With PBE, we obtain for TiW₃ (space group Cmmm, No. 65) a density of states within about 0.2 eV of the Fermi energy of 0.763 states/eV per atom and a Fermi-surface average of v_F of 4.741 10⁵ m/s.

With LAK, we obtain for TiTaRu₂ (space group P4/mmm, No. 123) a density of states within about 0.2 eV of the Fermi energy of 0.633 states/eV per atom and a Fermi-surface average of v_F of 3.306 10⁵ m/s.

With optB88-vdW, we obtain for RuCu (space group P-6m2) (on the lattice of RuIr) a density of states within about 0.2 eV of the Fermi energy of 1.462 states/eV per atom and a Fermi-surface average of v_F of 3.234 10⁵ m/s.

Calculations on B2 PdCu (space group Pm-3m, No. 221) (+2% strain along [110], no Poisson relaxation) with r2SCAN (remark: doubtful) yield a density of states within about 0.2 eV of the Fermi energy of 0.576 states/eV per atom.

Calculations on fcc Ir with PBEsol yield a density of states within about 0.2 eV of the Fermi energy of 0.895 states/eV per atom, a Fermi-surface average of v_F of 8.023 10⁵ m/s, a direction-averaged Drude plasma frequency of 10.74 eV and a direction-averaged ρλ of 3.671 10⁻¹⁶ Ω m². Measurements on Ir (Fm-3m) find a product of resistivity and mean free path of 3.8 10⁻¹⁶ Ω m² (film, 295 K, by Fuchs' model, Fuchs-Sondheimer fit of resistivity against thickness).

Calculations on L10 PtZn with LDA (VWN) yield a density of states within about 0.2 eV of the Fermi energy of 0.216 states/eV per atom and a Fermi-surface average of v_F of 11.41 10⁵ m/s.

Calculations on TiNi₂Sn (space group Fm-3m, No. 225) (at p = 8 GPa) with PBEsol yield a density of states within about 0.2 eV of the Fermi energy of 0.621 states/eV per atom, a Fermi-surface average of v_F of 3.187 10⁵ m/s, a polycrystalline shear modulus in the Voigt-Reuss-Hill approximation of 50.25 GPa, a Hill Young's modulus E_H of 139.6 GPa, an elastic stiffness constant C11 of 235.2 GPa and an elastic stiffness constant C12 of 197.9 GPa.

Calculations on rocksalt ScN with PBEsol yield a density of states within about 0.2 eV of the Fermi energy of 0.029 states/eV per atom, a polycrystalline shear modulus in the Voigt-Reuss-Hill approximation of 167.2 GPa, a Hill Young's modulus E_H of 398.0 GPa, an elastic stiffness constant C11 of 429.5 GPa, an elastic stiffness constant C12 of 106.5 GPa and an elastic stiffness constant C44 of 171.1 GPa.

Calculations on B2 YIr (space group Pm-3m, No. 221) with TPSS yield a density of states within about 0.2 eV of the Fermi energy of 0.518 states/eV per atom and a Fermi-surface average of v_F of 4.667 10⁵ m/s.

Calculations on LaPt₅ (space group P6/mmm, No. 191) with LDA yield a density of states within about 0.2 eV of the Fermi energy of 0.701 states/eV per atom.

Calculations on CaPd₂Si₂ (space group I4/mmm, No. 139) with PBE yield a density of states within about 0.2 eV of the Fermi energy of 0.532 states/eV per atom.

With PBE, we obtain for RhPtAl₂ (space group P4/mmm, No. 123) a density of states within about 0.2 eV of the Fermi energy of 0.411 states/eV per atom, a Fermi-surface average of v_F of 6.028 10⁵ m/s, an elastic stiffness constant C11 of 199.8 GPa, an elastic stiffness constant C12 of 214.2 GPa, an elastic stiffness constant C13 of 145.6 GPa and an elastic stiffness constant C33 of 303.7 GPa.

With r2SCAN, we obtain for Zn3In2 (space group R-3m) a density of states within about 0.2 eV of the Fermi energy of 0.257 states/eV per atom, a direction-averaged Drude plasma frequency of 8.123 eV, a bare in-plane plasma frequency ω_p,ab of 8.447 eV, an intraband plasma frequency ω_p (E ∥ c) of 7.432 eV, a direction-averaged ρλ of 10.30 10⁻¹⁶ Ω m² and a bulk resistivity × MFP, basal plane of 9.809 10⁻¹⁶ Ω m².

With PBE+D3(BJ), we obtain for CaCuO₂ (space group P4/mmm, No. 123) (+2% equibiaxial strain in (100), other strain components zero) a density of states within about 0.2 eV of the Fermi energy of 0.184 states/eV per atom, a Fermi-surface average of v_F of 6.493 10⁵ m/s and an energy relative to the unstrained structure of 6.310 meV atom⁻¹.

Calculations on NbSe (space group Pm-3m, No. 221) with PBEsol yield a density of states within about 0.2 eV of the Fermi energy of 0.553 states/eV per atom, a polycrystalline shear modulus in the Voigt-Reuss-Hill approximation of 52.29 GPa, a Hill Young's modulus E_H of 138.9 GPa, an elastic stiffness constant C11 of 334.8 GPa, an elastic stiffness constant C12 of 34.66 GPa and an elastic stiffness constant C44 of 20.97 GPa.

With r2SCAN, we obtain for TiWMoAl (space group F-43m, No. 216) a density of states within about 0.2 eV of the Fermi energy of 0.984 states/eV per atom, a Fermi-surface average of v_F of 2.592 10⁵ m/s, a polycrystalline shear modulus in the Voigt-Reuss-Hill approximation of 48.91 GPa, a Hill Young's modulus E_H of 135.8 GPa, an elastic stiffness constant C11 of 221.6 GPa and an elastic stiffness constant C12 of 194.4 GPa.

With r2SCAN, we obtain for α-Sn (space group Fd-3m, No. 227) (-1.6% [110] uniaxial strain) a density of states within about 0.2 eV of the Fermi energy of 0.030 states/eV per atom, an energy relative to the unstrained structure of 1.916 meV atom⁻¹ and a σ (uniaxial, tension positive) of -1.057 GPa.

With PBE+SOC, we obtain for AuCu3-type YIn₃ (biaxial ε_∥ = +0.5%, (001) plane) a density of states within about 0.2 eV of the Fermi energy of 0.450 states/eV per atom and a Fermi-surface average of v_F of 6.987 10⁵ m/s.

Calculations on Ti₂AlN (space group P6₃/mmc, No. 194) (biaxial ε_∥ = +1%, (0001) plane) with PBE yield a density of states within about 0.2 eV of the Fermi energy of 0.483 states/eV per atom, an energy relative to the unstrained structure of 2.415 meV atom⁻¹ and an avg. in-plane stress (+ = tension) of 3.143 GPa.

Calculations on WTaGe₂Si₂ (space group P4/mmm, No. 123) with optB88-vdW yield a density of states within about 0.2 eV of the Fermi energy of 0.269 states/eV per atom.

Calculations on body-centered cubic Na (at p = 6 GPa) with PBEsol yield a density of states within about 0.2 eV of the Fermi energy of 0.371 states/eV per atom, a Fermi-surface average of v_F of 11.59 10⁵ m/s, a polycrystalline shear modulus in the Voigt-Reuss-Hill approximation of 5.58 GPa, a Hill Young's modulus E_H of 15.67 GPa, an elastic stiffness constant C11 of 29.17 GPa and an elastic stiffness constant C12 of 25.80 GPa. Measurements on Na (Im-3m) at ambient pressure find a shear modulus of 2.53 GPa, a C11 of 7.69 GPa (single crystal, 300 K) and a C12 of 6.1 GPa (single crystal, 300 K). Measurements on Na (bcc, Im-3m) at ambient pressure find a Young's modulus of 6.8 GPa (298 K).

With PBE+rVV10L, we obtain for antiperovskite Ni₃CdN a density of states within about 0.2 eV of the Fermi energy of 0.685 states/eV per atom.

Calculations on PtCu₃ (space group Pm-3m, No. 221) with LDA (remark: doubtful: the cell isn't fully relaxed) yield a density of states within about 0.2 eV of the Fermi energy of 0.458 states/eV per atom and a Fermi-surface average of v_F of 5.052 10⁵ m/s.

With LDA+SOC, we obtain for TaVC₂ (space group P-3m1, No. 164) (at the lattice parameters of MoVC₂) a density of states within about 0.2 eV of the Fermi energy of 0.639 states/eV per atom and a Fermi-surface average of v_F of 3.484 10⁵ m/s.

Calculations on ZrAl₃ (space group Pm-3m, No. 221) (at the lattice parameters of ZrIr₃) with r2SCAN yield a density of states within about 0.2 eV of the Fermi energy of 0.388 states/eV per atom, a Fermi-surface average of v_F of 7.859 10⁵ m/s, a polycrystalline shear modulus in the Voigt-Reuss-Hill approximation of 102.0 GPa, a Hill Young's modulus E_H of 252.4 GPa, an elastic stiffness constant C11 of 271.9 GPa and an elastic stiffness constant C12 of 104.3 GPa. In experiments on unstrained ZrAl3 (tetragonal, I4/mmm), the Young's modulus is 196 GPa.

With revPBE, we obtain for ZrTiW₂N₄ (space group I-4m2, No. 119) a density of states within about 0.2 eV of the Fermi energy of 0.539 states/eV per atom.

Calculations on PtAg (space group R-3m, No. 166) (at the lattice parameters of PtCu) with PBEsol yield a density of states within about 0.2 eV of the Fermi energy of 0.369 states/eV per atom and a Fermi-surface average of v_F of 8.538 10⁵ m/s.

Calculations on ScPd2Ga (space group Fm-3m) with LDA yield a density of states within about 0.2 eV of the Fermi energy of 0.477 states/eV per atom and a Fermi-surface average of v_F of 6.240 10⁵ m/s.

Calculations on Ag (space group Fm-3m) with PBEsol yield a density of states within about 0.2 eV of the Fermi energy of 0.263 states/eV per atom, a Fermi-surface average of v_F of 14.19 10⁵ m/s, a direction-averaged Drude plasma frequency of 9.193 eV and a direction-averaged ρλ of 8.369 10⁻¹⁶ Ω m². In the lab, Ag (Fm-3m) shows a plasma energy of 9.12 eV (Drude model).

With PBE+SOC, we obtain for Hf₂Pd (space group I4/mmm, No. 139) (biaxial ε_∥ = -0.5%, (001) plane) a density of states within about 0.2 eV of the Fermi energy of 0.613 states/eV per atom and a Fermi-surface average of v_F of 4.633 10⁵ m/s.

With r2SCAN, we obtain for SrPd₂Ge₂ (space group I4/mmm, No. 139) a density of states within about 0.2 eV of the Fermi energy of 0.524 states/eV per atom.

Calculations on ZrRuNiSi₂ (space group I-4m2, No. 119) with AM05 yield a density of states within about 0.2 eV of the Fermi energy of 0.473 states/eV per atom.